Simulation summary

SbAs (R3m) | DFT (LDA) | a-axis lattice constant: 4.034 Å | cell parameter along the c axis: 10.44 Å | theoretical density: 6.657 g/cm³ | average nearest-neighbor distance: 2.722 Å | minimum distance between any two atoms: 2.722 Å; vs expt.: a = 4.066, c = 10.889 Å (single crystal, 295 K, single-crystal X-ray diffraction); SbAs (allemontite, R-3m): density 6.2 g/cm³
GeSi5 (Pmma) | DFT-PBEsol | a-axis lattice constant: 3.872 Å | cell parameter along the b axis: 3.880 Å | cell parameter along the c axis: 16.42 Å
Pd5InAs (#123), substitutional gallium on the arsenic site (Ga_As), 1 in every 4 substituted | DFT-PBE | a-axis lattice constant: 4.055 Å | cell parameter along the c axis: 7.071 Å | mean dopant–neighbour distance over the 8 closest atoms: 2.538 Å | per-atom volume change ΔV/V_0: -0.001 %
palladium diarsenide (#205), substitutional sulfur on the arsenic site (S_As), S doping level: 12.5% | DFT-PBE | a-axis lattice constant: 6.064 Å | mean dopant–neighbour distance over the 4 closest atoms: 2.499 Å | per-atom volume change ΔV/V_0: -0.559 %